Computed values

hybrid DFT (HSE06) gives DyAlWO6 in Pna21 (remark: 4f levels left out) a calculated direct gap E_g^dir of 4.91 eV. DFT (r2SCAN) predicts that D023 MgAg₃ in I4/mmm has a cell volume per atom of 17.4 Å³ per atom. Experimentally, MgAg3 (Pm-3m) has a volume of 17.34 Å³/atom (diffraction). DFT (r2SCAN) gives LuNbO₃ in P2₁ a calculated Kane energy at the minimum direct band gap of 1.16 eV. AMSET without the carriers' screening of phonons (r2SCAN's bands fitted to HSE06's, with spin-orbit coupling) predicts that (Se4S2)(Se6)2 in P-1 has a S (AMSET, p = 10¹⁹ cm⁻³, T = 600 K) of 583 μV/K and a Fröhlich scattering rate for holes in the pristine material at 600 K of 108.3 per ps. derived from AMSET without the carriers' screening of phonons (r2SCAN's bands fitted to HSE06's, with spin-orbit coupling), and from the phonons' Boltzmann equation (r2SCAN) predicts that CuAu₃Ga₂Al₂Te₈ in P2 has a p-type zT_max at 900 K with κ_lat extrapolated from 300 K of 4.40. DFT (r2SCAN) predicts that Nb₈MoC₉ in P3̄1m has a bulk modulus B of 315 GPa. r2SCAN+U gives Bi2FeNb3O12 in Pc a heat of formation of -2.41 eV atom⁻¹. hybrid DFT (HSE06) predicts that Cs₆Ta₅ReOCl₂F₃₂ in P1 has a calculated E_gap of 2.95 eV. DFT (r2SCAN) predicts that Cs₂CuVTe₃S in P1̄ has a cell volume per atom of 36.8 Å³ per atom. DFT (r2SCAN) predicts that the (001) surface of Ca2Tm5S8 in I4/mmm has a surface energy per unit area of 0.64 J/m^2. r2SCAN+U gives Cs₂TlCuO₂ in C2/c a magnetic moment of 0.00 μ_B/atom. r2SCAN+rVV10 predicts that the (001) surface of Ge5P6Se5 in Pm has a surface energy per unit area of 0.21 J/m^2. strained cells' levels (r2SCAN, without spin-orbit coupling) gives ZnSb₂ in P4₁2₁2 (temperature: 600, bands: hse06, carriers: holes, doping: 19) a hole deformation potential Ξ_h of 1.2 eV. DFT (r2SCAN) predicts that ZrSnO₃ in R3m has a D_calc of 5.83 g cm⁻³, an E_hull (compound itself excluded from the hull) of 149 meV atom⁻¹ and a cohesive energy E_c of 6.15 eV atom⁻¹. r2SCAN+rVV10, from the optical spectrum predicts that La₃MgO in Pm3̄m has a Drude plasma frequency of 4.47 eV. DFT (r2SCAN) gives the (110) surface of Ir3InB in Pm-3m a surface energy per unit area of 1.91 J/m^2. DFT (r2SCAN) gives Sc₂CuN in I4mm a magnetic moment of 0.00 μ_B/atom. r2SCAN, quasi-harmonic to first order gives La₄Ir₆O₁₉ in I23 an average linear CTE at 300 K (r2SCAN) of 7.9 10⁻⁶/K, an average linear thermal expansion coefficient from 300 to 1000 K calculated with r2SCAN of 8.7 10⁻⁶/K, a thermodynamic Gruneisen parameter γ_th at T = 300 K from the r2SCAN meta-GGA of 1.24 and a thermal pressure coefficient αK_T at 300 K calculated with r²SCAN of 3.12 MPa/K. DFT (r2SCAN) gives Y₂GaSi₂ in Immm a heat of formation of -0.75 eV atom⁻¹. DFT (r2SCAN) gives Na₃IrB in P4/nmm a heat of formation of -0.16 eV atom⁻¹. DFT (r2SCAN) gives MnTe in Pm3̄m a D_calc of 6.62 g cm⁻³, an E_hull (compound itself excluded from the hull) of 599 meV atom⁻¹, a cohesive energy E_c of 2.76 eV atom⁻¹ and a density of states at the Fermi level of 0.42 per eV per atom. When MnTe (P63/mmc) is measured, the cohesive energy is 585 kJ/mol (heats of formation). When MnTe (hexagonal, P63/mmc) is measured, the density is 6 g/cm³ (298 K). DFT (r2SCAN) predicts that Al₆SiTe₃O₂₀ in Cmmm has a shear modulus of 152 GPa and a Young's modulus of 374 GPa. DFT (r2SCAN) predicts that D8m V₅Si₃ has a D_calc of 5.48 g cm⁻³, an E_hull (compound itself excluded from the hull) of -74 meV atom⁻¹, a cohesive energy E_c of 5.28 eV atom⁻¹ and a density of states at the Fermi level of 0.58 per eV per atom. Experimentally, it has a density of 5.27 g/cm³. DFT (r2SCAN) predicts that Ga₂GeO₅ in Pnma has a shear modulus of 64 GPa and a Young's modulus of 167 GPa. hybrid DFT (HSE06) gives PN₃H₆F₂ in R32 a calculated direct gap E_g^dir of 6.70 eV. DFT (r2SCAN) gives the (100) surface of HgAs2 in P43212 a surface energy per unit area of 0.40 J/m^2. vdW-DF3-opt2 gives MgInAlS₄ in Imma a heat of formation of -1.06 eV atom⁻¹. DFT (r2SCAN) predicts that Sc₅Ta₂B₁₂ in Immm has a bulk modulus B of 220 GPa. DFT (r2SCAN) gives the (110) Nd₃WCr₂B₁₂ surface in Cmmm a WF of 3.78 eV. DFT (r2SCAN) predicts that Sc2IrO6 in P42/mnm has a r²SCAN fraction of the positive part of CTE(300 K) compensated by modes with γ_i < 0 of 15 % and a r2SCAN full-QHA average linear CTE at 300 K of 4.4 10⁻⁶/K. DFT (r2SCAN) predicts that Tc₄Os₄CN in P3m1 has a shear modulus of 235 GPa and a Young's modulus of 588 GPa. r2SCAN+U gives CaCo₅O₁₀ in C2/c (temperature: 300) a phonon mean free path at 50% cumulative lattice thermal conductivity at 300 K (BTE, r2SCAN+U) of 35.5 nm.